crystal  space group  system  theory  remark  result  lab value
Zr<sub>3</sub>NiO  No. 63  -  PBEsol, fully quasi-harmonic  -  mean linear thermal expansion at 300 K in the full quasi-harmonic approximation by PBEsol 8.4 10⁻⁶/K  -
AgPbF<sub>3</sub>  No. 161  -  G0W0 from r2SCAN (with r2SCAN's spin-orbit coupling added)  -  theoretical least direct gap by G0W0 with spin-orbit coupling 5.12 eV; theoretical excess of the least direct gap over the band gap by G0W0 with spin-orbit coupling 0.21 eV  -
MgZrHg<sub>6</sub>  No. 225  -  DFT (PBEsol)  -  formation energy -0.2 eV/atom  -
InNbF<sub>6</sub>  No. 148  -  r2SCAN+rVV10  -  formation energy -3.0 eV/atom  -
ScTeI  No. 59  -  r2SCAN, averaged at 300 K  -  mean hole mass 0.40 mₑ  -
MoPoO<sub>4</sub>(TeO<sub>3</sub>)  No. 156  -  r2SCAN+D4  -  formation energy -1.5 eV/atom  -
BaSrC4  C2  -  r2SCAN meta-GGA  -  volume 21 Å³/atom  -
PrAgCl<sub>4</sub>  No. 143  -  r2SCAN+rVV10  -  volume 23 Å³/atom  -
LuBr  No. 166  -  r2SCAN+rVV10, for the best-conducting or the mean polarisation  -  photon energy at which transitions between bands give an ε2 of 1 for the best-conducting or the mean polarisation 0.31 eV; energy of the lowest plasmon for the best-conducting or the mean polarisation 12.51 eV  -
Mg<sub>2</sub>RuH<sub>4</sub>  No. 63  temperature: 600, bands: hse06, doping: 21  Boltzmann transport with scattering in proportion to the density of states (r2SCAN's bands fitted to HSE06's, with spin-orbit coupling)  -  Seebeck coefficient with 10²¹ electrons per cm³ at 600 K, with scattering in proportion to the density of states -55 μV/K; Seebeck coefficient with 10²¹ holes per cm³ at 600 K, with scattering in proportion to the density of states -9 μV/K  -
CsRbNb<sub>2</sub>O<sub>6</sub>  No. 160  -  r2SCAN meta-GGA  -  magnetic moment 0.0 μB/atom  -
vacancy-ordered double perovskite potassium hexabromopalladate(IV)  -  temperature: 300, doping: 20  r2SCAN's bands with HSE06+D3's correction to the gap (without spin-orbit coupling)  -  theoretical band gap of the bands used, negative for an overlap 1.23 eV  -
CsCuBr2  I-4m2  -  r2SCAN+rVV10  -  magnetic moment 0.0 μB/atom  -
lithium cuprate (Li<sub>2</sub>CuO<sub>2</sub>)  No. 12  -  r2SCAN meta-GGA  -  formation energy -1.5 eV/atom  Li2CuO2 (Immm): formation enthalpy = -780.6 kJ/mol (powder, 298 K, HCl solution calorimetry at room temperature)
Cs<sub>4</sub>MoO<sub>5</sub>  No. 79  -  r2SCAN, of the electrons alone, at long wavelengths  -  refractive index 1.805; birefringence 0.118  -
Li<sub>3</sub>LaSbP  No. 10  -  r2SCAN with independent particles and G0W0's gap, where absorption reaches 1 per μm  by direct transitions alone, 0.43 eV above the indirect gap  photon energy at which absorption reaches 1 per μm 0.99 eV  -
YbCd<sub>2</sub>P<sub>2</sub>  No. 164  temperature: 300  Boltzmann equation in PET-OMat, on a structure that the potential relaxed and DFT didn't  -  share of the lattice thermal conductivity that is tunnelling between modes at 300 K by the Boltzmann equation in a learned potential 5 %; share of the heat-carrying phonons' scattering that is by four-phonon collisions at 300 K by the Boltzmann equation in a learned potential 22 %; free path beyond which half of the heat is carried at 300 K by the Boltzmann equation in a learned potential 10.8 nm  -
PbNiF<sub>8</sub>  No. 148  -  the Bethe-Salpeter equation (on r2SCAN's bands)  -  binding energy of the lowest singlet exciton by the Bethe-Salpeter equation 2.005 eV; height of the first bright exciton above the lowest singlet 1382 meV; total oscillator strength of the first bright exciton 0.12 per nm³; best-polarised oscillator strength of the first bright exciton 0.4 per nm³; height of the lowest singlet exciton above the lowest triplet 565.2 meV  -
ThBiAs  No. 139  -  r2SCAN+rVV10  -  density 10.22 g/cm³; cohesive energy 5.02 eV/atom; states at Fermi level 0.189 per eV per atom  -
kesterite silver zinc tin sulfide  -  -  r2SCAN meta-GGA  -  density 4.77 g/cm³; energy above competing phases -18 meV/atom  density = 4.822 g/cm³ (pirquitasite, X-ray density, natural mineral)
tin(II) bromide (SnBr<sub>2</sub>)  No. 62  -  r2SCAN+rVV10  -  density 5.00 g/cm³; energy above competing phases 7 meV/atom; cohesive energy 2.97 eV/atom  density = 4.92 g/cm³, cohesive energy = 2.71 eV per atom (heats of formation)
Na<sub>2</sub>PdPtH<sub>6</sub>  No. 225  -  r2SCAN meta-GGA  -  formation energy -0.4 eV/atom  -
hexagonal RbMo3S3  No. 176  -  r2SCAN, from the optical spectrum  -  plasma energy of the free electrons 1.80 eV  -
LaGaSb2  C2221  -  r2SCAN+rVV10  -  density 6.81 g/cm³; energy above competing phases 35 meV/atom; cohesive energy 4.04 eV/atom; states at Fermi level 0.23 per eV per atom  -